## AgInSnTeSe3 (space group P1)
PBEsol+D3(BJ) results
hole mass (harmonic mean over directions): 0.212 m_e

## PbHgSTe (space group Pmm2)
PBEsol+D3(BJ) results
electron effective mass: 0.41 m_e

## CaLaPd2As2 (space group P-3m1), +2.4% uniaxial strain along [11-20]
r2SCAN meta-GGA results
mean transverse strain: -0.848 %

## GeSc₂STe₃ (space group R3m)
r2SCAN+rVV10 results
remark: without LO-TO splitting
highest zone-center phonon: 288 cm-1

## wurtzite MgSe, (101̄0) in-plane biaxial strain of +1.2%
r2SCAN meta-GGA results
lowest optical phonon at the zone centre (negative if imaginary): 60.29 cm⁻¹
mean lattice thermal conductivity at 300 K: 25.69 W/(m K)
lattice thermal conductivity across the c axis at 300 K: 24.53 W/(m K)
lattice thermal conductivity along the c axis at 300 K: 28.00 W/(m K)
mean lattice thermal conductivity at 300 K with a single isotope of each element: 28.50 W/(m K)

## Al₃GaN₄ (space group Cm)
HSE06 hybrid DFT results
calculated smallest direct gap: 4.909 eV
experimental value: Al0.75Ga0.25N (alloy, wurtzite, P63mc): band gap 5.25 eV (film, 300 K, deep-UV photoluminescence)

## InAlN₂ (space group P4̄m2), +3% strain along the [100] axis, no transverse cell relaxation
r2SCAN+D3(BJ) results
static dielectric constant: 10.5

## MoW (space group Cmmm)
AM05 results
formation energy: 0.00 eV/atom